Simulation summary

MACE-MPA-0 (machine-learned potential) gives L12 Ni₃Pt a volume of 12.2 Å^3/atom. GGA-PBEsol predicts that rhombohedral Al1 Ga1 In2 S6 (space group R3) has a volume of 19.7 Å^3/atom. GGA-PBE predicts that tetragonal Nb1 O4 W1 (space group I4̄m2) (+0.8% biaxial strain in the (001) plane) has a volume of 11.7 Å^3/atom. MACE-MPA-0 (machine-learned potential) predicts that monoclinic Au2 Ba1 O4 Pb1 (space group C2/m) has a volume of 20.1 Å^3/atom. In experiments on unstrained RuP2 (Pnnm), the volume is 14.42 Å³/atom (diffraction). GGA-PBEsol predicts that marcasite-type RuP2 (space group Pnnm) (+1.5% biaxial strain in the (100) plane) has a volume of 14.6 Å^3/atom. Experimentally, Si (Fd-3m) has a volume of 20.02 Å³/atom (300 K, diffraction). MACE-MPA-0 (machine-learned potential) gives R8 silicon (remark: doubtful: this method may have relaxed the cell to another structure than the given one) a volume of 18.4 Å^3/atom. GGA-PBEsol predicts that monoclinic ordered Sn₀.₅Ge₀.₅Te (space group C2) has a volume of 28.6 Å^3/atom. GGA-PBEsol predicts that Ta2W2TiC5 (space group I4/mmm) has a volume of 10.5 Å^3/atom. MACE-MPA-0 (machine-learned potential) gives TaTiC (space group P-3m1) a volume of 13.4 Å^3/atom. GGA-PBEsol predicts that monoclinic Al2 Ba3 O8 Zr1 (space group Cm) has a volume of 13.2 Å^3/atom. PW91 gives rhombohedral Au1 Pd4 (space group R3̄m) a volume of 15.9 Å^3/atom. CHGNet 0.3.0 (machine-learned potential) predicts that monoclinic O7 Sc1 Si2 Y1 (space group C2) (-1% biaxial strain in the (001) plane) has a volume of 12.4 Å^3/atom. As measured, unstrained LiF (Fm-3m) has a volume of 8.17 Å³/atom (diffraction). GGA-PBEsol predicts that LiF (space group Fm-3m) (-0.8% uniaxial strain along [001]) has a volume of 8.0 Å^3/atom. r2SCAN+rVV10 gives Pb3SSe2 (space group C2/m) (+2.4% biaxial strain in the (001) plane) a volume of 28.6 Å^3/atom. GGA-PBE gives hexagonal As1 Cd1 (space group P6₃/mmc) a volume of 23.3 Å^3/atom. GGA-PBEsol predicts that Ga3N2P (space group P63mc) has a volume of 14.0 Å^3/atom. GGA-PBE predicts that orthorhombic Ge1 Sb2 Se1 Te3 (space group Imm2) has a volume of 32.3 Å^3/atom. PET-OMat-S (machine-learned potential) predicts that rhombohedral ordered AlP₀.₄As₀.₆ (space group R3m) has a volume of 22.4 Å^3/atom. GGA-PBE predicts that hexagonal Mo1 N2 Ti1 (space group P6̄) (+1% uniaxial strain along [11-20]) has a volume of 10.6 Å^3/atom. r²SCAN predicts that β-tin nitride (space group P6₃/m) (+1.5% uniaxial strain along [0001]) has a volume of 16.8 Å^3/atom. PET-OMat-S+D3(BJ) (machine-learned potential) gives orthorhombic Al2 Ga1 N6 Sc3 (space group Amm2) (+1.2% biaxial strain in the (100) plane) a volume of 12.0 Å^3/atom. GGA-PBEsol gives trigonal ordered MgS₀.₅Te₀.₅ (space group P3m1) a volume of 27.5 Å^3/atom. Experiment gives NiF2 (P42/mnm) a volume of 11.11 Å³/atom (diffraction). DFT-LDA predicts that rutile-type nickel fluoride has a volume of 10.4 Å^3/atom. GGA-PBE gives orthorhombic Cu1 Sb2 Tl1 Zn1 (space group Pmmm) a volume of 25.9 Å^3/atom. GGA-PBE gives rhombohedral Li2 Nb1 S6 Ta1 (space group R3) (-2% biaxial strain in the (0001) plane) a volume of 19.0 Å^3/atom. GGA-PBE gives rhombohedral Na2 Nb1 Se6 Ta1 (space group R3) a volume of 25.2 Å^3/atom. When TaVO5 (Pnma) is measured, the volume is 16.19 Å³/atom (diffraction). GGA-PBE predicts that TaVO5 (space group I4mm) has a volume of 17.2 Å^3/atom. r2SCAN+D3(BJ) predicts that orthorhombic germanium carbide (GeC) (space group Imm2) has a volume of 15.2 Å^3/atom. revPBE+D3(BJ) gives rhombohedral Ag1 Bi1 Se1 Te1 (space group R3m) (-1.2% biaxial strain in the (11-20) plane) a volume of 30.7 Å^3/atom. PET-OMAD-S (machine-learned potential) predicts that trigonal N3 Nb1 Zr2 (space group P3̄m1) (+3.6% biaxial strain in the (11-20) plane) has a volume of 11.8 Å^3/atom. SevenNet-l3i5 (machine-learned potential) predicts that monoclinic B8 Mn1 Mo1 (space group P2/m) has a volume of 8.1 Å^3/atom. PET-MAD-S 1.6 (machine-learned potential) predicts that monoclinic Ge1 Ni1 Pt1 Si1 (space group Pm) (-2.4% biaxial strain in the (001) plane) has a volume of 13.9 Å^3/atom.